Computed values

GGA-PBE predicts that N incorporated on the O sublattice (NO) in GeO2 in #141 (1 in 20) has a net spin magnetic moment per cell of 0.999 μ_B and a maximum local spin moment of 0.567 μ_B.
PW91 gives Cu6SbAsSe8 in #38 (remark: doubtful: it includes the strain energy of another functional's geometry) a formation energy referenced to the I-42m phases of Cu3SbSe4 and Cu3AsSe4 of 1.772 meV per atom.
HSE predicts that an ultrathin sheet of Sn2ZnO3 has a VBM depth below vacuum of 5.78 eV.
rSCAN gives an ultrathin sheet of CrSiS3 (remark: not the ground state) a VBM depth below vacuum of 6.41 eV.
GGA-PBEsol gives Mg3CdZn4O8 in #156 a cell volume per atom of 12.3 A^3/atom.
GGA-PBE gives the (010) surface of Ni2GeSi in Pmc21 (11.2 Å film) a workfunction of 4.46 eV.
PBE+D3(BJ) predicts that neutral antisite S on the Sb sublattice (SSb) in BiSbS3 in #2 (30-atom cell, from the pure elements) has a defect formation energy of 1.47 eV.
PET-OMat-S (machine-learned potential) predicts that Al2CS in #160 has a bulk modulus B of 94 GPa.
r²SCAN predicts that HfNbW4Zr2Si8 in Pm has an E_form of -0.36 eV per atom.
PBE+D3(BJ) predicts that an ultrathin sheet of ordered SnSe1.25S0.75 in #8 (2 layers) (remark: doubtful) has an electron affinity of 5.36 eV.
HSE06@PBE predicts that a (0001)-oriented K3P surface in #194 (20.3 Å film) has a computed minimum direct band gap of 0.887 eV.
PET-MAD-S 1.6+D3(BJ) (machine-learned potential) predicts that chalcopyrite CdSnAs2 has a cell volume per atom of 27.9 A^3/atom.
GGA-PBE predicts that a (110)-oriented FeCo3B2 surface in #42 (3.6 Å film) has a magnetic moment per atom of 1.04 μB per atom.
GGA-PBEsol gives Ti2IrNiSi2 in #11 an electronic DOS in a window of about ±0.4 eV centered on the Fermi energy of 0.677 states/eV per atom.
GGA-PBE predicts that a neutral Zr vacancy (VZr) in ordered Hf0.5Zr0.5N in #187 (36-atom cell) has an average outward displacement of the defect's nearest neighbors of 0.097 Å and a maximum host-atom displacement of 0.099 Å.
MS2 predicts that a (111)-oriented C surface in #227 (6.2 Å film, hydrogen-capped) has an electron affinity of 0.65 eV.
GGA-PBEsol gives Ca incorporated on the Sc sublattice (CaSc) in wolframite-type ScTaO4 in #13 (1 in 4) (remark: doubtful: it includes the strain energy of another functional's geometry) a substitution energy E_sub of 3.87 eV.
GGA-PBEsol predicts that NaInTe2 in #140 has a cell volume per atom of 30.1 A^3/atom. Experimentally, it has a volume of 31.53 Å³/atom (diffraction).
rev-vdW-DF2 predicts that ZrCl3 in #193 (remark: doubtful) has an electronic DOS in a window of about ±0.4 eV centered on the Fermi energy of 0.710 states/eV per atom.
optB88-vdW predicts that a sheet of α-SnO in P4/nmm (1 layer) has an electron affinity of 2.23 eV. Measurements on SnO (P4/nmm) find an electron affinity of 3.8 eV (printed film about 4 nm thick, UPS).
GGA-PBEsol predicts that a (110)-oriented Li2ClF surface in #123 (7.2 Å film) (remark: doubtful: it includes the strain energy of another functional's geometry) has a specific surface energy of -0.03 J m-2.
GGA-PBE predicts that Ba3EuO4 in #221 (remark: doubtful: the cell and its end members may not have kept one structure) has a formation energy referenced to the Fm-3m phases of EuO and BaO of 66.54 meV per atom.
r2SCAN+D4 predicts that wurtzite BP in #186 has a cell volume per atom of 11.6 A^3/atom. Measurements on BP (F-43m) find a volume of 11.68 Å³/atom (diffraction).
GGA-PBEsol predicts that LaYO3 in C2/m has an E_form of -3.53 eV per atom.